FeAs2O6 (space group P-31m); r2SCAN+U; E_f -1.50 eV/atom
InAuLa2 (space group No. 123); r²SCAN; E_f -0.73 eV/atom
MoCrLiCl7 (space group No. 13); r²SCAN; E_f -1.50 eV/atom
MgAgAs-type PtLuSb; r²SCAN; E_f -1.31 eV/atom
Be2Os (space group No. 189), spin-unpolarized; GGA-PBE; E_f 0.10 eV/atom
Ir2YK3O9 (space group No. 187); r²SCAN; E_f -1.66 eV/atom
AlCoCsF6 (space group No. 12); r2SCAN+U; E_f -3.27 eV/atom
MoCl3·H2O (space group No. 2); GGA-PBE; E_f -0.94 eV/atom
BeNaP (space group No. 187); r²SCAN; E_f -0.57 eV/atom
SrAsBr (space group No. 62); GGA-PBE; E_f -1.42 eV/atom
AlFe2O4 spinel (space group No. 227); r²SCAN; E_f -2.14 eV/atom
Ra3BiO3Br3 (space group Pnma); r2SCAN+rVV10; E_f -2.40 eV/atom
aluminum orthophosphate (space group No. 5); GGA-PBE; E_f -2.61 eV/atom; vs experiment: AlPO4 (berlinite, hexagonal, P3121): formation enthalpy = -1734 kJ/mol (298 K)
Fe2Al3S7 (space group P1); r2SCAN+rVV10; E_f -0.94 eV/atom
Mn4YCaGe4 (space group No. 123); r²SCAN; E_f -0.55 eV/atom
ordered CsHg0.5Zn0.5F3 (space group No. 166); r²SCAN; E_f -2.49 eV/atom
MoAlBr8 (space group No. 63); r2SCAN+U+rVV10; E_f -0.78 eV/atom
NbHf2Te2 (space group No. 139); r2SCAN+D4; E_f -0.69 eV/atom
manganese monoxide (space group No. 194); r2SCAN+U; E_f -1.91 eV/atom; vs experiment: MnO (manganosite, Fm-3m): formation enthalpy = -385.22 kJ/mol (298 K, calorimetry)
SiAs2S4 (space group P-421m); r2SCAN+rVV10; E_f -0.35 eV/atom
ThCu2K2S4 (space group No. 12); r²SCAN; E_f -1.43 eV/atom
strontium tungsten oxide (space group No. 121); GGA-PBE; E_f -2.60 eV/atom; vs experiment: SrWO4 (I41/a): formation enthalpy = -1639 kJ/mol, or -2.832 eV/atom (298 K, Barin's thermochemical tables)
InBiS3 (space group No. 62); r2SCAN+rVV10; E_f -0.62 eV/atom
Co9Cl (space group P4/nmm); GGA-PBE; E_f -0.02 eV/atom
Li3MgO5P (space group No. 33); r²SCAN; E_f -2.58 eV/atom
NiNb2O6 (space group P42/mnm); r2SCAN+U; E_f -2.62 eV/atom
silver(I) phosphate (space group No. 31); r²SCAN; E_f -1.21 eV/atom; vs experiment: Ag3PO4 (P-43n): formation enthalpy = -988.31 kJ/mol, or -1.2804 eV/atom
CrMnCsTe2 (space group No. 119); r2SCAN+rVV10; E_f -0.78 eV/atom
Th7C5 (space group No. 71); r²SCAN; E_f -0.35 eV/atom
Cs2PbBr4 (space group I4/mmm); r2SCAN+rVV10; E_f -1.62 eV/atom
CuSe2Br (space group P21/c); HSEsol; E_f -0.29 eV/atom
Cr3GdGe2 (space group No. 191); r²SCAN; E_f -0.24 eV/atom